Calculated properties

Task: estimate the r²SCAN result for TmWO4Cl in P-1, no. 2.
Answer: elastic stiffness constant C44 32.0 GPa, elastic stiffness constant C55 23.9 GPa, elastic stiffness constant C66 44.9 GPa, elastic stiffness constant C14 -4.0 GPa, elastic stiffness constant C15 -6.7 GPa and elastic stiffness constant C16 16.8 GPa

Q: What does r²SCAN give for Rh3Pt5 in P4/mmm, no. 123?
A: The elastic stiffness constant C11 is 415 GPa, the elastic stiffness constant C12 is 159 GPa, the elastic stiffness constant C13 is 204 GPa, the elastic stiffness constant C33 is 345 GPa, the elastic stiffness constant C44 is 119 GPa and the elastic stiffness constant C66 is 78.5 GPa.

Q: What does r²SCAN give for Cu5AgP in P4/mmm, no. 123?
A: The elastic stiffness constant C11 is 187 GPa, the elastic stiffness constant C12 is 94.1 GPa, the elastic stiffness constant C13 is 121 GPa, the elastic stiffness constant C33 is 173 GPa, the elastic stiffness constant C44 is 32.7 GPa and the elastic stiffness constant C66 is 36.5 GPa.

Task: estimate the r2SCAN+U result for Li2BaMnV2O8 in P-3, no. 147.
Answer: elastic stiffness constant C15 -5.2 GPa

Q: What does r2SCAN+U give for CeZnB5O10 in P21/c?
A: The elastic stiffness constant C44 is 94.5 GPa, the elastic stiffness constant C55 is 87.3 GPa, the elastic stiffness constant C66 is 85.1 GPa, the elastic stiffness constant C15 is 40.0 GPa, the elastic stiffness constant C25 is 5.8 GPa and the elastic stiffness constant C35 is 5.4 GPa.

Task: estimate the r2SCAN+U result for Sr6Ni2RuO12 in C2/m.
Answer: elastic stiffness constant C44 64.3 GPa, elastic stiffness constant C55 62.7 GPa, elastic stiffness constant C66 68.3 GPa, elastic stiffness constant C15 -0.6 GPa, elastic stiffness constant C25 -0.3 GPa and elastic stiffness constant C35 0.5 GPa

Task: estimate the r²SCAN result for Ta2Nb2C3 in C2/m.
Answer: elastic stiffness constant C11 456 GPa, elastic stiffness constant C12 187 GPa, elastic stiffness constant C13 170 GPa, elastic stiffness constant C22 476 GPa, elastic stiffness constant C23 129 GPa and elastic stiffness constant C33 503 GPa

Q: What does r2SCAN+U+rVV10 give for Cs3CoCl5 in I4/mcm, no. 140?
A: The elastic stiffness constant C11 is 24.7 GPa, the elastic stiffness constant C12 is 9.9 GPa, the elastic stiffness constant C13 is 13.5 GPa, the elastic stiffness constant C33 is 26.3 GPa, the elastic stiffness constant C44 is 13.4 GPa and the elastic stiffness constant C66 is 10.4 GPa.

Task: estimate the r²SCAN result for PbTi2O5 in Pmmn.
Answer: elastic stiffness constant C11 202 GPa, elastic stiffness constant C12 89.9 GPa, elastic stiffness constant C13 47.6 GPa, elastic stiffness constant C22 154 GPa, elastic stiffness constant C23 29.3 GPa and elastic stiffness constant C33 31.4 GPa

Q: What does r²SCAN give for Zr3Ru2Ga4 in C2/m?
A: The elastic stiffness constant C44 is 50.7 GPa, the elastic stiffness constant C55 is 53.0 GPa, the elastic stiffness constant C66 is 90.5 GPa, the elastic stiffness constant C15 is 4.1 GPa, the elastic stiffness constant C25 is 1.8 GPa and the elastic stiffness constant C35 is -49.3 GPa.

Q: What does r²SCAN give for SrZn2AsN in Cmcm, no. 63?
A: The elastic stiffness constant C11 is 152 GPa, the elastic stiffness constant C12 is 29.5 GPa, the elastic stiffness constant C13 is 51.7 GPa, the elastic stiffness constant C22 is 162 GPa, the elastic stiffness constant C23 is 44.0 GPa and the elastic stiffness constant C33 is 131 GPa.

Q: What does r2SCAN+rVV10 give for Ag2CdSiTeSe3 in Cm, no. 8?
A: The elastic stiffness constant C11 is 78.0 GPa, the elastic stiffness constant C12 is 31.9 GPa, the elastic stiffness constant C13 is 43.7 GPa, the elastic stiffness constant C22 is 67.8 GPa, the elastic stiffness constant C23 is 40.8 GPa and the elastic stiffness constant C33 is 60.6 GPa.

Q: What does r²SCAN give for Sc2ZnGa2 in P4/mbm, no. 127?
A: The elastic stiffness constant C11 is 144 GPa, the elastic stiffness constant C12 is 53.3 GPa, the elastic stiffness constant C13 is 60.1 GPa, the elastic stiffness constant C33 is 154 GPa, the elastic stiffness constant C44 is 78.7 GPa and the elastic stiffness constant C66 is 59.8 GPa.

Task: estimate the r²SCAN result for In3AlP4 in P-43m.
Answer: elastic stiffness constant C11 107 GPa, elastic stiffness constant C12 57.1 GPa and elastic stiffness constant C44 49.9 GPa

Q: What does r2SCAN+U give for K17Fe5O16 in Cm, no. 8?
A: The elastic stiffness constant C44 is 19.8 GPa, the elastic stiffness constant C55 is 24.5 GPa, the elastic stiffness constant C66 is 20.1 GPa, the elastic stiffness constant C15 is 3.9 GPa, the elastic stiffness constant C25 is -2.2 GPa and the elastic stiffness constant C35 is -2.6 GPa.

Task: estimate the r²SCAN result for NiCr2S4 in C2/m, no. 12.
Answer: elastic stiffness constant C46 1.9 GPa

Q: What does r²SCAN give for ScNi3CuB in P6/mmm, no. 191?
A: The elastic stiffness constant C11 is 277 GPa, the elastic stiffness constant C12 is 111 GPa, the elastic stiffness constant C13 is 118 GPa, the elastic stiffness constant C33 is 326 GPa and the elastic stiffness constant C44 is 63.4 GPa.

Q: What does r2SCAN+U give for CaSc2VO6 in P1?
A: The elastic stiffness constant C24 is -12.4 GPa, the elastic stiffness constant C25 is 13.1 GPa, the elastic stiffness constant C26 is -5.2 GPa, the elastic stiffness constant C34 is -4.1 GPa, the elastic stiffness constant C35 is -1.6 GPa and the elastic stiffness constant C36 is -1.6 GPa.

Task: estimate the r²SCAN result for SrCuMg(PO4)2 in P-1, no. 2.
Answer: elastic stiffness constant C11 169 GPa, elastic stiffness constant C12 66.7 GPa, elastic stiffness constant C13 58.3 GPa, elastic stiffness constant C22 179 GPa, elastic stiffness constant C23 66.3 GPa and elastic stiffness constant C33 158 GPa

Task: estimate the r²SCAN result for zircon-type LuPO4.
Answer: elastic stiffness constant C11 304 GPa, elastic stiffness constant C12 33.3 GPa, elastic stiffness constant C13 108 GPa, elastic stiffness constant C33 397 GPa, elastic stiffness constant C44 86.6 GPa and elastic stiffness constant C66 24.0 GPa
Experiment gives LuPO4 (I41/amd) a C11 of 320 GPa (Brillouin scattering), a C12 of 36 GPa (Brillouin scattering), a C13 of 115 GPa (Brillouin scattering), a C33 of 382 GPa (Brillouin scattering), a C44 of 84.6 GPa (Brillouin scattering) and a C66 of 21.7 GPa (Brillouin scattering).

Task: estimate the r²SCAN result for La4As2O4S5 in P1, no. 1.
Answer: elastic stiffness constant C45 6.6 GPa, elastic stiffness constant C46 -4.4 GPa and elastic stiffness constant C56 3.2 GPa

Q: What does r²SCAN give for Hf2ZrPd4As4 in Pm, no. 6?
A: The elastic stiffness constant C46 is 0.5 GPa.

Task: estimate the r²SCAN result for Sr2Pd5Cu5 in Pmmm.
Answer: elastic stiffness constant C44 43.7 GPa, elastic stiffness constant C55 51.9 GPa and elastic stiffness constant C66 50.3 GPa

Task: estimate the r²SCAN result for Mn2Zn5 in C2/c, no. 15.
Answer: elastic stiffness constant C44 50.8 GPa, elastic stiffness constant C55 51.3 GPa, elastic stiffness constant C66 35.2 GPa, elastic stiffness constant C15 8.2 GPa, elastic stiffness constant C25 -6.7 GPa and elastic stiffness constant C35 3.1 GPa

Q: What does r²SCAN give for Fe7Ge in I4/mmm, no. 139 (remark: elastically unstable)?
A: The elastic stiffness constant C11 is 173 GPa, the elastic stiffness constant C12 is 225 GPa, the elastic stiffness constant C13 is 113 GPa, the elastic stiffness constant C33 is 252 GPa, the elastic stiffness constant C44 is 63.1 GPa and the elastic stiffness constant C66 is 147 GPa.

Q: What does r2SCAN+rVV10 give for Cu3SiTe4 in I-42m, no. 121?
A: The elastic stiffness constant C11 is 81.2 GPa, the elastic stiffness constant C12 is 53.5 GPa, the elastic stiffness constant C13 is 55.4 GPa, the elastic stiffness constant C33 is 82.3 GPa, the elastic stiffness constant C44 is 31.5 GPa and the elastic stiffness constant C66 is 29.1 GPa.

Task: estimate the r²SCAN result for Y4Cu6MnS10 in P-1, no. 2.
Answer: elastic stiffness constant C45 -2.7 GPa, elastic stiffness constant C46 -5.5 GPa and elastic stiffness constant C56 2.8 GPa

Q: What does r²SCAN give for Sc2Fe3Ge4 in Fmmm, no. 69?
A: The elastic stiffness constant C11 is 208 GPa, the elastic stiffness constant C12 is 54.1 GPa, the elastic stiffness constant C13 is 36.2 GPa, the elastic stiffness constant C22 is 187 GPa, the elastic stiffness constant C23 is 58.5 GPa and the elastic stiffness constant C33 is 250 GPa.

Task: estimate the r²SCAN result for Pr2Zn17 in R-3m, no. 166.
Answer: elastic stiffness constant C11 175 GPa, elastic stiffness constant C12 56.4 GPa, elastic stiffness constant C13 42.3 GPa, elastic stiffness constant C33 185 GPa, elastic stiffness constant C44 60.8 GPa and elastic stiffness constant C14 -1.9 GPa

Q: What does r²SCAN give for Sc4ZrCo in C2/m?
A: The elastic stiffness constant C11 is 115 GPa, the elastic stiffness constant C12 is 38.7 GPa, the elastic stiffness constant C13 is 31.4 GPa, the elastic stiffness constant C22 is 141 GPa, the elastic stiffness constant C23 is 45.2 GPa and the elastic stiffness constant C33 is 112 GPa.

Q: What does r²SCAN give for Ag4CdSi2S7 in Cc, no. 9?
A: The elastic stiffness constant C44 is 14.2 GPa, the elastic stiffness constant C55 is 19.0 GPa, the elastic stiffness constant C66 is 13.6 GPa, the elastic stiffness constant C15 is 5.3 GPa, the elastic stiffness constant C25 is -2.5 GPa and the elastic stiffness constant C35 is 6.9 GPa.

Q: What does r²SCAN give for PrRhSn in P-62m, no. 189?
A: The elastic stiffness constant C11 is 139 GPa, the elastic stiffness constant C12 is 89.6 GPa, the elastic stiffness constant C13 is 83.5 GPa, the elastic stiffness constant C33 is 157 GPa and the elastic stiffness constant C44 is 48.1 GPa.